Computed values

| Crystal | Symmetry | System | Method | Remark | Result | measured |
|---|---|---|---|---|---|---|
| Mg₂TiRh₄In | P4/mmm | - | r2SCAN | - | dNN(Mg–Rh) 2.65 Å; dNN(Ti–Rh) 2.65 Å; dNN(Rh–In) 2.73 Å | - |
| Sr₂DyNbO₆ | P2₁/c | - | r2SCAN | - | average volume per atom 14.1 Å^3/atom | - |
| Gd₃Ag₂Al₇ | R-3m | - | r2SCAN | - | average volume per atom 19.6 Å^3/atom | volume = 19.67 Å³/atom (diffraction) |
| Tm₃Sb | P4₂/n | - | r²SCAN+rVV10 | - | zz component of the Sb electric-field-gradient tensor in its principal axis system -2.80 ×10²¹ V/m²; Sb quadrupolar asymmetry parameter ηQ 0.30; magnitude of CQ(Sb) 36.8 MHz; highest zero-field quadrupole resonance frequency of the Sb nuclei 10.9 MHz | - |
| CdAsSe₂Cl | C2/m | - | r²SCAN+rVV10 | - | barycentre of the filled part of the Se 4p band referenced to the valence band edge Ev -2.65 eV; 3p orbital population per Cl atom (occupied states) 5.7; barycentre of the filled part of the Cl 3p band referenced to the valence band edge Ev -2.63 eV | - |
| MnAl2 | Cmcm | - | r2SCAN | - | average Bader charge of Mn -0.76 e; average Bader charge of Al 0.38 e | - |
| C₆H₁₂O₁₄P₂Zn | P-1 | - | r2SCAN | - | bandgap (r2SCAN, SOC not included) 3.74 eV | - |
| Sr2Pd2Sn | Fdd2 | - | r2SCAN | - | 4d orbital population per Pd atom (occupied states) 9.6; mean energy of the filled palladium 4d states measured from the Fermi level -3.08 eV; 5s orbital population per Sn atom (occupied states) 1.5; mean energy of the filled tin 5s states measured from the Fermi level -7.76 eV; 5p orbital population per Sn atom (occupied states) 3.6; mean energy of the filled tin 5p states measured from the Fermi level -2.49 eV | - |
| K₄HfSb₂F₁₄ | P-1 | - | r2SCAN | - | 5p orbital population per Sb atom (occupied states) 1.2; barycentre of the filled part of the Sb 5p band referenced to the valence band edge Ev -3.41 eV; 2p orbital population per F atom (occupied states) 5.6; barycentre of the filled part of the F 2p band referenced to the valence band edge Ev -2.95 eV | - |
| CaMn₂Bi₂ | P-3m1 | - | r2SCAN | - | paramagnetic Curie temperature θp -1100 K | - |
| YGaTe₃ | Ama2 | - | r²SCAN+rVV10 shifted to the HSE06 gap | - | computed absorption onset relative to the band gap 0.71 eV; direct absorption edge (α = 10 μm⁻¹) 2.37 eV; direct contribution to the absorption coefficient at 589 nm 5.9 per μm; ideal PCE at 0.5 μm absorber thickness (direct transitions only) 17.3 % | - |
| terbium orthotantalate (TbTaO₄) | P2/c | - | GW (G₀W₀@r²SCAN) | 4f levels left out | computed band-gap energy 6.29 eV | TbTaO4 (C2/c): band gap = 4.0 eV (optical transmittance) |
| K₃PaTi₂Te₆ | C2/m | - | r²SCAN+rVV10 | - | Pa spin moment magnitude (with SOC) 0.74 Bohr magnetons; Ti spin moment magnitude (with SOC) 1.35 Bohr magnetons; total spin moment M_spin with spin–orbit coupling (SOC) 3.93 μB per formula unit | - |
| BiCdO₂Br | P2₁/m | - | r²SCAN+rVV10 | - | average volume per atom 19.7 Å^3/atom | - |
| VNi | P4/mmm | - | r2SCAN | - | average volume per atom 11.6 Å^3/atom | - |
| Tl₃Fe₂Cl₉ | P-3m1 | - | r²SCAN+U+rVV10 | - | antiferromagnetic ordering temperature 139 K; T_MFA 288 K; paramagnetic Curie temperature θp -371 K; magnon energy bandwidth 28 meV; maximum spin wave speed c_max 11 km/s; spin-wave velocity along the slowest direction 9.0 km/s | - |
| ZnGe13Si17P | Pm | - | r2SCAN | - | free-carrier plasma frequency 1.28 eV; vF,rms 3.32 ×10⁵ m/s; ρ0λ product 108 ×10⁻¹⁶ Ω m²; minimum plasma frequency 0.45 eV; largest principal plasma frequency 1.63 eV; resistivity–mean free path product along the best axis 72.1 ×10⁻¹⁶ Ω m² | - |
| Fe₂TiV₃(PO₄)₆ | P1 | - | r²SCAN+U shifted to the HSE06 gap | - | refractive index at 589 nm at 23° to the c axis 1.30; n (λ = 589 nm, E at 46° to a) 1.64; refractive index n at 48° from [010] (λ = 589 nm) 1.76 | - |
| La4SbAsS2 | P2/m | 121Sb Mössbauer spectrum | r²SCAN+rVV10 | - | δ(Sb) relative to InSb 1.13 mm/s; Mössbauer quadrupole coupling of antimony -0.75 mm/s; zz component of the Sb electric-field-gradient tensor in its principal axis system 1.72 ×10²¹ V/m²; Sb quadrupolar asymmetry parameter ηQ 0.60 | - |
| Ca₂Ru₃O₈ | C2/m | - | r2SCAN | - | B/G 2.86; P-wave velocity VP 6.24 km/s; S-wave velocity VS 3.05 km/s; mean sound speed 3.42 km/s; Debye temp. 436 K; minimal lattice thermal conductivity (k_min) 1.3 W/(m K) | - |
| Na₃PaSn₂S₆ | C2/m | - | HSE06 | - | computed band-gap energy 2.00 eV | - |
| Na₂CaMg(PO₄)₂ | P2₁/c | - | r²SCAN shifted to the HSE06 gap | - | static index of refraction (electronic only) 1.61; electronic dielectric constant 2.58; real refractive index (589 nm) 1.62; long-wavelength refractive-index anisotropy 0.006; double refraction for 589 nm light 0.006; V-number 78 | - |
| HgHI | C2 | - | r²SCAN+rVV10 | - | conduction-band effective mass 0.80 mₑ | - |
| CsCaPuBr₆ | P-31c | - | r²SCAN+rVV10 | - | in-plane (ab) electron effective mass 42 mₑ | - |